{"compound": "α-Ti", "space_group": "P6₃/mmc", "method": "AM05", "volume [A^3/atom]": 17, "observed": "volume = 17.66 Å³/atom (diffraction)"}
{"compound": "BiLi₆Sb", "space_group": "P4/mmm", "system": "1 + 1 superlattice", "method": "PBEsol", "volume [A^3/atom]": 18}
{"compound": "zinc-blende ZnSe", "space_group": "F4̄3m", "system": "+3% biaxial strain in the (110) plane", "method": "PET-MAD-S 1.6 (machine-learned potential)", "volume [A^3/atom]": 24, "observed": "unstrained ZnSe (F-43m): volume = 22.55 Å³/atom (diffraction)"}
{"compound": "Ta₂TiC₃", "space_group": "I4/mmm", "method": "RPBE", "volume [A^3/atom]": 11}